Computed values

PET-OMat-S (machine-learned potential) run on cubic AgBr6Cs2In finished: K_0 = 22 GPa
LAK run on AlInIr2Sc4 [Pmmm, orthorhombic] (remark: doubtful: it includes the strain energy of another functional's geometry) finished: enthalpy of formation = -0.82 eV/atom
r²SCAN run on Pt3Sb2Zn3 [Pmm2, orthorhombic] finished: calculated electronic band gap = 0.00 eV
GFN1-xTB (tight binding) run on GeSi [P3m1, trigonal] finished: polycrystalline shear modulus in the Voigt-Reuss-Hill approximation = 38.50 GPa, E_Hill = 98.95 GPa, elastic tensor component C11 = 134.1 GPa, elastic tensor component C12 = 54.39 GPa, elastic tensor component C13 = 41.73 GPa
revPBE run on GeSiW [I4mm, tetragonal], +1.5% biaxial strain in the (001) plane finished: mean atomic volume = 15.0 A^3/atom
rev-vdW-DF2 run on AlN [P63/mmc, hexagonal] finished: mean atomic volume = 15.4 A^3/atom [lab value: AlN (P63mc): volume 10.43 Å³/atom (diffraction)]
GFN1-xTB (tight binding) run on Ge5Si3 [P-43m, cubic], +1% biaxial strain in the (001) plane finished: lowest ω_opt(Γ) (< 0 if imaginary) = 71.54 1/cm
r²SCAN run on TiFe3O6 [R3] finished: magnetic moment = 0.40 μB per atom
rVV10 run on Hf3S8V [P-3m1, trigonal], -2% biaxial strain in the (0001) plane finished: magnetic moment = 0.08 μB per atom
GW (G0W0@PBE) run on PbTe [P63/mmc, hexagonal] (remark: doubtful: the step to a band edge, which was taken from another method's bands, may not hold here) finished: calculated electronic band gap = 0.29 eV [lab value: PbTe (rock salt, Fm-3m): band gap 0.32 eV (300 K, earlier experiment)]
SevenNet-0 (machine-learned potential) run on hcp Co [P63/mmc], +1.2% biaxial strain in the (0001) plane finished: mean atomic volume = 11.0 A^3/atom [lab value: unstrained Co (P63/mmc): volume 11.07 Å³/atom (diffraction)]
PBEsol run on C2Na2Pd [P-3m1, trigonal], +1.2% biaxial strain in the (0001) plane finished: lowest ω_opt(Γ) (< 0 if imaginary) = 84.27 1/cm